Simulation summary

HSE06 run on ZrSrP2O8 in P-3, no. 147 finished: elastic Debye temperature = 453.1 K
PET-OMAD-S (machine-learned potential) run on MgBaAsBr in P4/nmm, no. 129, biaxially strained by -2% in the (110) plane finished: volume = 27.7 Å³ per atom
HSE12 run on AlPd2Y in P63/mmc, no. 194, under 9 GPa finished: density of states within about 0.2 eV of the Fermi level = 0.417 states/eV per atom
HISS run on Ni6SiSb in P4/mmm, no. 123 finished: density of states within about 0.2 eV of the Fermi level = 0.272 states/eV per atom, shear modulus (Hill average) = 87.01 GPa, Young's modulus (Hill average) = 230.7 GPa, elastic constant C11 = 314.8 GPa, elastic constant C12 = 167.0 GPa, elastic constant C13 = 177.8 GPa
PBEsol on HSE06 bands + SOC run on zirconium germanate (ZrGeO4) in Cmmm, no. 65 finished: electron mobility at 300 K (mean over directions) = 198.1 cm²/(V s), electron mobility at 300 K (in the strained plane, on average) = 236.1 cm²/(V s), electron mobility at 300 K (normal to the strained plane) = 122.2 cm²/(V s)
r²SCAN run on AuLaSe2 in Pnnm, no. 58 finished: calculated smallest direct gap = 1.938 eV
rVV10 run on SnSc2S4 in R-3m, no. 166 finished: volume = 25.1 Å³ per atom
PBEsol run on Ga3AlAs3Bi in R3m, no. 160 finished: energy of formation = -0.19 eV per atom
PET-OMAD-S (machine-learned potential) run on ZrLuGe in P4/nmm, no. 129 finished: volume = 21.4 Å³ per atom
PBEsol run on MgScPt in Cmcm finished: energy of formation = -0.86 eV per atom
r²SCAN run on Al3Co4Fe in P4/mmm, no. 123 finished: net moment = 0.68 μB per atom
r²SCAN run on CaCu in Pm-3m (remark: doubtful: two programs disagree under PBEsol) finished: electron-phonon coupling constant λ = 0.462
SOGGA run on Sn2Au5Ag in I4/mmm, no. 139 finished: volume = 18.1 Å³ per atom
PBEsol run on MgCaS2 in Cmcm, no. 63 finished: energy of formation = -1.76 eV per atom
mBJ run on SnC2N2S2 in P-1, no. 2 finished: calculated band gap = 3.09 eV [experimental value: optical gap = 3.37 eV (powder, diffuse reflectance)]
PBEsol run on V3GeS8 in Immm, no. 71 finished: net moment = 0.12 μB per atom